crystal, space group, system, experiment, theory, remark, result
ordered Ga₀.₅Al₀.₅As₀.₅Sb₀.₅, "R3m, #160", -1% equibiaxial strain in (0001), -, PET-OMat-S (machine-learned potential), -, volume 26.7 Å³/atom
Pb3HfTi2O9, P4/mmm, -, -, r2SCAN, -, formation energy -2.66 eV/atom
ordered PbHf₀.₅Ti₀.₅O₃, "Pmm2, #25", -, -, MACE-MPA-0 (machine-learned potential), -, volume 14.0 Å³/atom
ordered Hf₀.₄Zr₀.₂Ti₀.₄N, "Cm, #8", -1.2% equibiaxial strain in (010), -, PET-OMat-S (machine-learned potential), -, volume 10.9 Å³/atom
YAlO₃, "R-3c, #167", -, -, r2SCAN, -, lowest optical phonon at the zone centre (negative if imaginary) 32.22 cm⁻¹
MoSSe, -, "atomically thin sheet, in-plane strain: +6%, biaxial", -, HSE06@PBE, -, calculated smallest direct gap 1.389 eV
Ag6InSi, P4/mmm, +0.5% biaxial strain in the (001) plane, -, r2SCAN, -, lattice constant a 4.149 Å; lattice constant c 8.162 Å; density 9.336 g/cm³; mean distance to the nearest neighbour 2.870 Å; shortest distance from In to its first shell of neighbours 2.934 Å; longest distance from In to its first shell of neighbours 2.973 Å
Nb₃C₂, "P6₃/mmc, #194", lattice fixed to that of Zr₃C₂, -, LDA, -, density of states within about 0.2 eV of the Fermi level 0.975 states/eV per atom
SbBN₂, "C2/m, #12", +2.4% equibiaxial strain in (100), -, rVV10, -, lattice constant a 15.77 Å; lattice constant b 2.923 Å; lattice constant c 5.118 Å; density 4.591 g/cm³; mean distance to the nearest neighbour 1.642 Å; shortest distance from Sb to its first shell of neighbours 2.051 Å
Pb3ZnS2Se2, Cm, -, -, LDA, -, calculated smallest direct gap 1.316 eV
c-BN, -, under uniaxial strain of -2.4% in the [110] direction, "BN (hexagonal (h-BN), P63/mmc): smallest direct gap = 6.45 eV (film, doped, 300 K, photocurrent excitation spectroscopy)", PBEsol, -, calculated smallest direct gap 8.330 eV
ZrNbN₂, "Fd-3m, #227", -, -, PBEsol, doubtful, energy relative to the P4/mmm order -24.86 meV/atom
ordered SnS₀.₂₅Se₀.₇₅, "P4/mmm, #123", -, "SnS0.25Se0.75 (alloy, Pnma): band gap = 0.94 eV (300 K)", r2SCAN, -, calculated band gap 0.00 eV
rhombohedral Bi, "R-3m, #166", -, -, optB86b-vdW, doubtful, density of states within about 0.4 eV of the Fermi level 0.190 states/eV per atom
TiTa₈AlC₆, "P-6m2, #187", -, -, PET-OMat-S (machine-learned potential), -, elastic constant C44 93.81 GPa; Poisson's ratio (Hill average) 0.284; longitudinal speed of sound in a polycrystal 5.466 km/s; transverse speed of sound in a polycrystal 3.002 km/s; elastic Debye temperature 423.0 K
BiSb, P63/mmc, -, -, PET-OMat-S (machine-learned potential), -, volume 33.0 Å³/atom
ordered Mg₀.₂₅Hg₀.₅Zn₀.₂₅Te, "Pmm2, #25", -, -, SevenNet-0 (machine-learned potential), -, formation energy -0.43 eV/atom
Mg₄Ga₂O₇, "P6₃/mmc, #194", 16 GPa, -, r²SCAN+rVV10, -, mean electron effective mass 0.36 m_e
quartz (SiO₂), "P3₂21, #154", under uniaxial strain of +2% in the [0001] direction, "unstrained SiO2 (quartz, P3121): band gap = 9.0 eV (approximate)", GLLB-SC, -, calculated band gap 9.63 eV
ordered ZrTa₀.₅Nb₀.₅N₂, "Pmm2, #25", -1% equibiaxial strain in (001), -, r²SCAN+rVV10, -, density of states within about 0.2 eV of the Fermi level 0.302 states/eV per atom
HfSiN₂O, "Cc, #9", -, -, SevenNet-l3i5 (machine-learned potential), -, formation energy -1.89 eV/atom
BaMgTe₂O₇, "Ama2, #40", under uniaxial strain of -1.5% in the [100] direction, -, LAK, -, hole mass (harmonic mean over directions) 1.667 m_e
WGeSi, "I4mm, #107", -, -, MACE-MPA-0 (machine-learned potential), -, volume 14.4 Å³/atom
Zn₂Ni₃O₅, "R-3m, #166", ferromagnetic (11-20) planes stacked antiferromagnetically, -, PBEsol+U, -, largest spin moment on one atom 1.775 μB
NaFeCrO₄, "P4₃22, #95", -, -, PBE+U, -, net magnetic moment 0.43 μB/atom
Pd₂NiB₃, "Cmcm, #63", -, -, PBEsol, -, lattice constant a 3.185 Å; lattice constant b 23.17 Å; lattice constant c 3.057 Å; density 8.950 g/cm³; mean distance to the nearest neighbour 1.997 Å; shortest distance from B to its first shell of neighbours 1.739 Å
HfGeO₄, "P-4m2, #115", 4 GPa, HfGeO4 (I41/a) at ambient pressure: volume = 10.34 Å³/atom (diffraction), PET-OMat-S+D3(BJ) (machine-learned potential), -, volume 10.4 Å³/atom
elpasolite (K₂NaAlF₆), -, +2% equibiaxial strain in (111), -, PET-MAD-S 1.6 (machine-learned potential), -, "energy relative to the unstrained cell 3.026 meV/atom; mean in-plane stress, positive in tension 1.828 GPa"
Hf3Co3Ge2Si, P-62m, -, -, PBEsol, -, volume 14.4 Å³/atom
tetragonal PbTiO₃, -, 5 GPa, "PbTiO3 (tetragonal perovskite, P4mm) at ambient pressure: highest zone-centre phonon = 626.8 cm⁻¹ (ceramic, 300 K, unpolarised Raman)", PBEsol, without LO-TO splitting, highest zone-center phonon frequency 598 cm-1
InAuS₃, "C2/c, #15", +2.4% equibiaxial strain in (100), -, RPBE+D3, -, mean electron effective mass 0.74 m_e
ordered Sc₀.₅Al₀.₅N, "P3m1, #156", -, -, GW (G0W0 from PBE), -, calculated smallest direct gap 4.540 eV